First-principles data

According to PBEsol, RhO2 (space group P42/mnm) has a volumetric mass density of 7.295 g/cm3, a mean nearest-neighbour (NN) spacing of 1.939 Å, a unit-cell parameter a of 4.466 Å, a unit-cell edge length c of 3.078 Å and a mean distance d_avg of the 6 nearest atoms from the Rh site of 1.955 Å. In experiments on it, the density is 7.2 g/cm³ and a = 4.487, c = 3.089 Å (powder X-ray diffraction).

According to PBEsol, B1 AgCl (started as P21/m) has a volumetric mass density of 5.891 g/cm3, a mean nearest-neighbour (NN) spacing of 2.723 Å, a unit-cell parameter a of 5.447 Å and a minimum nearest-neighbour distance for Ag of 2.723 Å. As measured, it has a density of 5.56 g/cm³ (single crystal, 293 K) and a = 5.54 Å (fcc).

According to PBEsol, ZnNaP (space group F-43m) has a volumetric mass density of 3.573 g/cm3, a mean nearest-neighbour (NN) spacing of 2.621 Å, a unit-cell parameter a of 6.054 Å and a mean distance d_avg of the 4 nearest atoms from the Na site of 2.621 Å.

According to PBEsol, Ga2Hg (space group Fm-3m) has a volumetric mass density of 8.646 g/cm3, a mean nearest-neighbour (NN) spacing of 2.768 Å, a unit-cell parameter a of 6.393 Å and a mean distance d_avg of the 8 nearest atoms from the Hg site of 2.768 Å.

At the PBEsol level, NiOs3Al4 (space group Im-3m) shows a volumetric mass density of 11.67 g/cm3, a mean nearest-neighbour (NN) spacing of 2.573 Å, a unit-cell parameter a of 5.942 Å, an average distance d_avg from Os to the 8 nearest atoms of 2.573 Å and an average distance d_avg from Ni to the 8 nearest atoms of 2.573 Å.

At the PBEsol level, wurtzite ZnSe (space group P63mc) shows a volumetric mass density of 5.345 g/cm3, a mean nearest-neighbour (NN) spacing of 2.441 Å, a unit-cell parameter a of 3.980 Å, a unit-cell edge length c of 6.539 Å and a mean distance d_avg of the 4 nearest atoms from the Zn site of 2.442 Å. When it is measured, the density is 5.28 g/cm³ (wurtzite) and a = 4.01, c = 6.54 Å (wurtzite).

At the PBEsol level, AuLuGe (space group P63mc) shows a volumetric mass density of 12.65 g/cm3, a mean nearest-neighbour (NN) spacing of 2.707 Å, a unit-cell parameter a of 4.382 Å, a unit-cell edge length c of 7.020 Å and a mean distance d_avg of the 12 nearest atoms from the Lu site of 3.090 Å. Measurements on it find a = 4.377, c = 7.117 Å (single crystal, 295 K, single-crystal X-ray diffraction).

According to r2SCAN, half-Heusler GaLiSi has a volumetric mass density of 3.467 g/cm3, a mean nearest-neighbour (NN) spacing of 2.535 Å, a unit-cell parameter a of 5.855 Å and a mean distance d_avg of the 4 nearest atoms from the Ga site of 2.535 Å. Measurements on GaLiSi (F-43m) find a = 6.091 Å (diffraction).

At the PBEsol level, NaHF2 (space group I4/mcm) shows a volumetric mass density of 2.600 g/cm3, a mean nearest-neighbour (NN) spacing of 1.472 Å, a unit-cell parameter a of 5.193 Å, a unit-cell edge length c of 5.873 Å and a mean distance d_avg of the 8 nearest atoms from the Na site of 2.450 Å. When NaHF2 (R-3m) is measured, the density is 2.14 g/cm³.

According to PBEsol, zinc-blende AlP (space group F-43m) (+2% biaxial strain in the (001) plane) has a volumetric mass density of 2.313 g/cm3, a mean nearest-neighbour (NN) spacing of 2.383 Å, a smallest first-neighbour distance of aluminum of 2.383 Å, a longest Al bond length in the first coordination shell of 2.383 Å and an εzz (z normal to the (001) plane) of -2.119 %. When unstrained AlP (zincblende, F-43m) is measured, the density is 2.42 g/cm³ (298 K).

According to PBEsol, Y2HfB6 (space group R-3m) has a volumetric mass density of 7.025 g/cm3, a mean nearest-neighbour (NN) spacing of 2.084 Å, a unit-cell parameter a of 5.586 Å, a unit-cell edge length c of 11.05 Å, an average distance d_avg from Y to the 12 nearest atoms of 2.623 Å and an average distance d_avg from Hf to the 12 nearest atoms of 2.612 Å.

At the PBEsol level, Hf2CP (space group P-3m1) shows a volumetric mass density of 11.22 g/cm3, a mean nearest-neighbour (NN) spacing of 2.392 Å, a unit-cell parameter a of 3.365 Å, a unit-cell edge length c of 6.039 Å and a mean distance d_avg of the 6 nearest atoms from the P site of 2.622 Å.

According to PBEsol, CdZn3S4 (space group Cm) has a volumetric mass density of 4.403 g/cm3, a mean nearest-neighbour (NN) spacing of 2.346 Å, a unit-cell parameter a of 14.36 Å, a b-axis lattice constant of 3.859 Å, a unit-cell edge length c of 6.714 Å and a β (conventional cell) of 117.7 degrees.

According to PBEsol, RuRh (space group P3m1) has a volumetric mass density of 12.60 g/cm3, a mean nearest-neighbour (NN) spacing of 2.632 Å, a unit-cell parameter a of 2.678 Å, a unit-cell edge length c of 8.657 Å and a mean distance d_avg of the 12 nearest atoms from the Ru site of 2.655 Å.

According to PBEsol, Ni3Pd (space group P63/mmc) has a volumetric mass density of 10.16 g/cm3, a mean nearest-neighbour (NN) spacing of 2.481 Å, a unit-cell parameter a of 5.078 Å, a unit-cell edge length c of 4.137 Å and a mean distance d_avg of the 12 nearest atoms from the Pd site of 2.550 Å.

According to PBEsol, Al2TaRu (space group I4/mmm) has a volumetric mass density of 9.267 g/cm3, a mean nearest-neighbour (NN) spacing of 2.742 Å, a unit-cell parameter a of 3.877 Å, a unit-cell edge length c of 8.010 Å and a mean distance d_avg of the 12 nearest atoms from the Ru site of 2.772 Å.